First-principles data

Within N12-SX, In2TaNbO8 (space group #3) is found to have a calculated band gap of 5.13 eV.
Fe2SnGe (space group #225) (lattice parameters set to Fe2AlGe values) was studied in DFT-LDA, where its calculated band gap equals 0.00 eV.
Within PBEsol+DMFT, LaFeSi3 (space group #42) is found to have a largest lasting moment of a d shell in the paramagnet of 0.174 μB, a largest instantaneous moment of a d shell of 1.640 μB and a mass enhancement of the quasiparticles of 1.191.
HfTeH2 (space group #166) was studied in rVV10, where its bulk modulus equals 50 GPa.
rock-salt barium monotelluride (space group #225) (under 1 GPa pressure) was studied in B3PW91, where its calculated band gap equals 2.33 eV.
Within r²SCAN-L, SrMgBr2 (space group #166) is found to have a volume of 46.9 Å³ per atom.
Within r²SCAN+D3(BJ), Cs5CuSb2 (space group #166) is found to have an energy of formation of -0.49 eV per atom.
Within PET-MAD-S 1.6 (machine-learned potential), Lu4Se5S (space group P-1) is found to have a shear modulus (Hill average) of 35.72 GPa, a Young's modulus (Hill average) of 87.03 GPa, a Poisson's ratio (Hill average) of 0.218, a longitudinal speed of sound in a polycrystal of 3.712 km/s, a transverse speed of sound in a polycrystal of 2.228 km/s and an elastic Debye temperature of 247.7 K.
Cd2Si2AsP3 (space group #5) was studied in HSE06 hybrid DFT, where its calculated band gap equals 1.92 eV.
Hf2GaC (space group R-3m) (+1.5% uniaxial strain along [11-20], other dimensions held) was studied in DFT (PBEsol) (remark: without LO-TO splitting), where its top optical phonon equals 604 cm⁻¹.
RuPd2NiGe2 (space group #115) (+1.5% [001] uniaxial strain) was studied in SOGGA, where its density of states within about 0.2 eV of the Fermi level equals 0.785 states/eV per atom, its energy relative to the unstrained cell equals 1.675 meV/atom and its uniaxial stress, positive in tension equals 2.586 GPa.
α-nitrogen (N) was studied in r²SCAN+D3(BJ), where its energy relative to the Immm structure equals -4.77 meV/atom.
Si4GeC3 (space group #215) was studied in r2SCAN meta-GGA (remark: metallic, and in good metals electrons carry most of the heat; the lattice part leaves out scattering by electrons, so may be too high), where its mean lattice thermal conductivity at 300 K equals 70.16 W/(m K) and its mean lattice thermal conductivity at 300 K with a single isotope of each element equals 82.81 W/(m K).
Within r2SCAN meta-GGA, In2Ga3P4As (space group #44) is found to have an energy of formation of -0.44 eV per atom.
Al2AsSb (space group P-4m2) (+2.4% biaxial strain in the (001) plane) was studied in r2SCAN meta-GGA, where its volume equals 26.7 Å³ per atom.
Mo3CuAl2 (space group #10) was studied in HSE06 hybrid DFT (remark: doubtful: it includes the strain energy of another functional's geometry), where its energy of formation equals 0.01 eV per atom.
CaGa2SiN4 (space group #121) (under 12 GPa pressure) was studied in r2SCAN meta-GGA, where its lowest optical phonon at the zone centre (negative if imaginary) equals 206.2 cm⁻¹, its mean electronic relative permittivity equals 5.369, its long-wavelength refractive index (mean over directions) equals 2.317 and its birefringence (extraordinary less ordinary index) equals -0.085.
Within DFT (PBEsol), RbLiSe (space group #129) (lattice parameters set to KLiSe values) is found to have a bulk modulus of 35 GPa.
Within DFT (PBEsol), Zn4S2SeTe (space group #8) (lattice parameters set to Sn4S2SeTe values) is found to have a lowest optical phonon at the zone centre (negative if imaginary) of 36.84 cm⁻¹.
Within r²SCAN-L, Ru2Ni (space group #139) (remark: doubtful: it includes the strain energy of another functional's geometry) is found to have an energy of formation of 0.14 eV per atom.
Within r²SCAN-L, Ca2MgSe3 (space group #9) is found to have a calculated band gap of 3.32 eV.
NaIBr2 (space group #194) was studied in DFT-LDA, where its elastic constant C44 equals -2.45 GPa.
orthorhombic TiPd martensite was studied in DFT-LDA, where its volume equals 14.7 Å³ per atom. Experimentally, TiPd (Pm-3m) has a volume of 16.08 Å³/atom (diffraction).
Within optB88-vdW, CsBi2F7 (space group #65) (remark: doubtful) is found to have a mean electron mass of 0.63 electron masses.
MgCdSeS (space group #1) was studied in r²SCAN+D3(BJ), where its mean electron mass equals 0.19 electron masses.
Mg3ZnSe3Te (space group #6) (lattice parameters set to Cd3ZnSe3Te values) was studied in WC, where its calculated band gap equals 1.57 eV.
Within DFT (PBEsol), In2GaAsPSb (space group Cm) (+2.25% shear strain between [100] and [010]) is found to have an energy relative to the unstrained cell of 0.982 meV/atom and a shear stress of 0.515 GPa.
Within RPA@r²SCAN, rock-salt GaN (space group Fm-3m) is found to have an energy of formation of -0.17 eV per atom. Experiment gives GaN (P63mc) a formation enthalpy of -160 kJ/mol.
Within DFT (PBEsol), Al4PAs2Sb (space group P-42m) (+2.4% uniaxial strain along [110]) is found to have a calculated band gap of 0.44 eV.
Within r2SCAN meta-GGA, WRu4Al3 (space group #139) (-0.75% [100] uniaxial strain) (remark: without LO-TO splitting) is found to have a top optical phonon of 377 cm⁻¹.
Within MACE-MPA-0 (machine-learned potential), NiAuSn (space group #139) (remark: without LO-TO splitting) is found to have a top optical phonon of 162 cm⁻¹.
WRu2Ni (space group I4/mmm) was studied in r2SCAN meta-GGA (remark: without LO-TO splitting), where its top optical phonon equals 217 cm⁻¹.